Computed values

With DFT-r2SCAN, we obtain for Sn2CSi5 (P-42m, #111) a bulk modulus B_0 of 88 GPa.
With DFT-r2SCAN, we obtain for Co2Zr (Fd-3m, #227) a density of states within about 0.2 eV of the Fermi energy of 1.209 states/eV per atom.
Calculations on PbZnSe2 (P4mm, #99) (under 2 GPa) with vdW-DF-cx yield a density of states within about 0.2 eV of the Fermi energy of 0.235 states/eV per atom and a mean magnitude of the group velocity on the Fermi surface of 4.783 10⁵ m/s.
Calculations on Zn2Mg5O7 (C2/m, #12) with optB86b-vdW (remark: doubtful: it includes the strain energy of another functional's geometry) yield an E_form of -2.56 eV atom⁻¹.
With GW (G0W0 from PBE), we obtain for NaCsF2 (P4/mmm, #123) a calculated minimum direct band gap of 7.445 eV.
With DFT-PBE, we obtain for CrAuSe2 (P-3m1, #164) a density of states within about 0.2 eV of the Fermi energy of 0.247 states/eV per atom, a mean magnitude of the group velocity on the Fermi surface of 3.862 10⁵ m/s, a spin polarization near E_F of 40.22 % and a max. atomic spin moment m_s of 3.120 μ_B.
Calculations on Mg2InN (Cmcm) with DFT (LDA) yield an E_form of -0.74 eV atom⁻¹.
With DFT-r2SCAN, we obtain for Fe2SrF7 (C2, #5) a magnetization M of 0.00 μ_B/atom.
Calculations on Co6NbTi (P4/mmm, #123) ((001) in-plane biaxial strain of -1.5%) with DFT-r2SCAN yield a density of states within about 0.2 eV of the Fermi energy of 0.786 states/eV per atom, a strain energy per atom of 6.533 meV per atom and an average in-plane normal stress (+ tensile, − compressive) of -5.964 GPa.
Calculations on Ba3TiO5 (I4/mcm) (+0.5% biaxial strain in the (110) plane) with vdW-DF2 (remark: doubtful) yield a conduction-band effective mass of 1.50 mₑ.
With r2SCAN+D3(BJ)-ATM, we obtain for hexagonal zinc sulfide (remark: without LO-TO splitting) a maximum zone-center phonon frequency (no LO-TO splitting) of 345 cm^-1. As measured, ZnS (F-43m) has a highest zone-centre phonon of 277.5 cm⁻¹ (16 K, Raman scattering).
With PET-OMAD-S (machine-learned potential), we obtain for TlCsBr3 (Pm-3m, #221) (ε_[110] = -3%, uniaxial) a volume per atom of 37.1 Å^3/atom.
Calculations on RuTiO3 (R3c, #161) (under biaxial strain of -3% in the (0001) plane, other dimensions fixed) with DFT-PBEsol yield a strain energy per atom of 30.63 meV per atom and an average in-plane normal stress (+ tensile, − compressive) of -17.15 GPa.
Calculations on silver copper sulfide (Cmcm, #63) ((010) in-plane biaxial strain of -3.6%) with DFT (LDA) (remark: doubtful: it relaxed to a cell whose proportions differ from the given one's by over 8%) yield a strain energy per atom of 12.43 meV per atom and an average in-plane normal stress (+ tensile, − compressive) of -3.534 GPa.
Calculations on cubic potassium hexafluorosilicate (ε_[001] = +0.8%, uniaxial) with PET-OMat-S (machine-learned potential) yield a strain energy per atom of 0.069 meV per atom and a tension-positive uniaxial stress of 0.175 GPa.
With rev-vdW-DF2, we obtain for 1T-palladium ditelluride a density of states within about 0.2 eV of the Fermi energy of 0.509 states/eV per atom and a mean magnitude of the group velocity on the Fermi surface of 6.169 10⁵ m/s.
Calculations on TiKOSe (Pmm2, #25) with DFT-PBEsol yield a volume per atom of 23.1 Å^3/atom.
Calculations on BiRuO3 (R3c) with DFT-PBEsol yield a density of states within about 0.2 eV of the Fermi energy of 0.617 states/eV per atom, a Voigt–Reuss–Hill shear modulus of 62.63 GPa, a Hill Young's modulus E_H of 169.0 GPa, a C11 of 304.7 GPa, a C12 of 214.6 GPa and a C13 of 123.9 GPa.
Calculations on Mo3LiS6 (P-3m1, #164) with vdW-DF-C09 yield an E_form of -1.06 eV atom⁻¹.
With HSE06@PBE, we obtain for a two-dimensional crystal of WPCl (+1% in-plane biaxial strain) a calculated minimum direct band gap of 1.519 eV.
Calculations on Al3YN4 (P-43m, #215) with DFT-r2SCAN yield a conduction-band effective mass of 0.27 mₑ.
With DFT-r2SCAN, we obtain for MnFePd3Ni3 (Pmmm) (+2.4% uniaxial strain along [010], other dimensions held) an average nearest-neighbor distance ⟨d_NN⟩ of 2.566 Å, a shortest Mn–X distance (X in the first shell) of 2.656 Å and a largest Mn–ligand distance in the first coordination shell of 2.785 Å.
Calculations on CoAg (Cmmm) with SevenNet-l3i5 (machine-learned potential) yield a volume per atom of 14.5 Å^3/atom.
Calculations on Zn3S2Se (C222, #21) with DFT-PBE yield a lattice parameter a of 3.836 Å, a lattice parameter b of 6.762 Å, a c-axis length of 8.866 Å, a density of 4.899 g cm⁻³, an average nearest-neighbor distance ⟨d_NN⟩ of 2.417 Å and a shortest S–X distance (X in the first shell) of 2.399 Å.
With LAK, we obtain for scotlandite (lead sulfite) (remark: doubtful) a conduction-band effective mass of 0.71 mₑ.
Calculations on Al3GaInAs5 (R3m, #160) ((0001) in-plane biaxial strain of -0.75%) with GFN1-xTB (tight binding) yield a volume per atom of 22.7 Å^3/atom.
With MACE-MPA-0 (machine-learned potential), we obtain for YSc2In2N5 (Cm) (-1% biaxial strain in the (001) plane) a volume per atom of 12.6 Å^3/atom.
Calculations on Li5Cl4Br (I4/mmm, #139) with DFT-PBEsol yield a volume per atom of 17.0 Å^3/atom.
With DFT-PBE, we obtain for TiWO4 (Cmmm, #65) (ε_[100] = +2.4%, uniaxial) a density of states within about 0.2 eV of the Fermi energy of 0.639 states/eV per atom, a strain energy per atom of 9.045 meV per atom and a tension-positive uniaxial stress of 11.05 GPa.
With MACE-MPA-0 (machine-learned potential), we obtain for Ge3Si7 (R3m) (at 6 GPa) a volume per atom of 20.0 Å^3/atom.
With DFT-PBEsol, we obtain for AlNaSTe (Pmm2, #25) a volume per atom of 28.0 Å^3/atom.
Calculations on HfCrCN (Cm, #8) with DFT-r2SCAN yield a max. atomic spin moment m_s of 2.611 μ_B.